{"compound": "NiSb2", "space_group": "Pnnm", "method": "GGA-PBE", "density [g/cm³]": 7.742, "mean distance to the nearest neighbour [Å]": 2.557, "lattice constant a [Å]": 5.252, "lattice constant b [Å]": 6.366, "lattice constant c [Å]": 3.878, "mean distance from the Ni site to its 6 nearest neighbours [Å]": 2.583, "experimental value": "density = 8.01 g/cm³ (marcasite, from X-ray cell), a = 5.184, b = 6.318, c = 3.481 Å (diffraction, on the paper's own axes)"}
{"compound": "InAlN2", "space_group": "P-6m2", "system": "at the lattice parameters of GaAlN2", "method": "GGA-PBEsol", "remark": "without LO-TO splitting", "top optical phonon [cm-1]": 902}
{"compound": "TiSi3C4", "space_group": "P3m1", "system": "+1.6% biaxial strain in the (0001) plane", "method": "PET-MAD-S 1.6+D3(BJ) (machine-learned potential)", "energy relative to the unstrained cell [meV/atom]": 8.634, "mean in-plane stress, positive in tension [GPa]": 7.730}
{"compound": "BiSbSe2Te", "system": "two-dimensional (2D) nanosheet", "method": "HSE", "computed band gap [eV]": 1.30}
{"compound": "HfNF", "space_group": "F-43m", "system": "-3.6% uniaxial strain along [111]", "method": "GGA-PBEsol", "volume [Å³/atom]": 11.1}
{"compound": "VTaC2", "space_group": "R-3m", "system": "uniaxial [0001] strain of +1.5%", "method": "GGA-PBE", "lattice constant a [Å]": 3.068, "lattice constant c [Å]": 15.11, "density [g/cm³]": 10.35, "mean distance to the nearest neighbour [Å]": 2.156, "shortest distance from V to its first shell of neighbours [Å]": 2.139, "longest distance from V to its first shell of neighbours [Å]": 2.139}
{"compound": "Ga5AlP4As2", "space_group": "Cm", "system": "under biaxial strain of -3% in the (100) plane", "method": "GGA-PBEsol", "volume [Å³/atom]": 20.2}
{"compound": "anti-K2NiF4-type Sr4Sb2O", "method": "DFT-LDA", "remark": "doubtful: it includes the strain energy of another functional's geometry", "energy of formation [eV/atom]": -1.74}
{"compound": "TiCr3Al2C2", "space_group": "P3m1", "system": "uniaxial [11-20] strain of +3%", "method": "GGA-PBEsol", "lattice constant a [Å]": 2.878, "lattice constant c [Å]": 12.72, "density [g/cm³]": 5.045, "mean distance to the nearest neighbour [Å]": 2.129, "shortest distance from C to its first shell of neighbours [Å]": 1.937, "longest distance from C to its first shell of neighbours [Å]": 2.074}
{"compound": "Al4P3N", "space_group": "P-43m", "method": "GGA-PBEsol", "mean electron mass [m_e]": 0.22}
{"compound": "Al3SbAs2", "space_group": "P3m1", "system": "-4.5% biaxial strain in the (0001) plane", "method": "GGA-PBE", "remark": "without LO-TO splitting", "top optical phonon [cm-1]": 381}
{"compound": "In8P5As3", "space_group": "Pm", "method": "SevenNet-l3i5 (machine-learned potential)", "bulk modulus [GPa]": 53}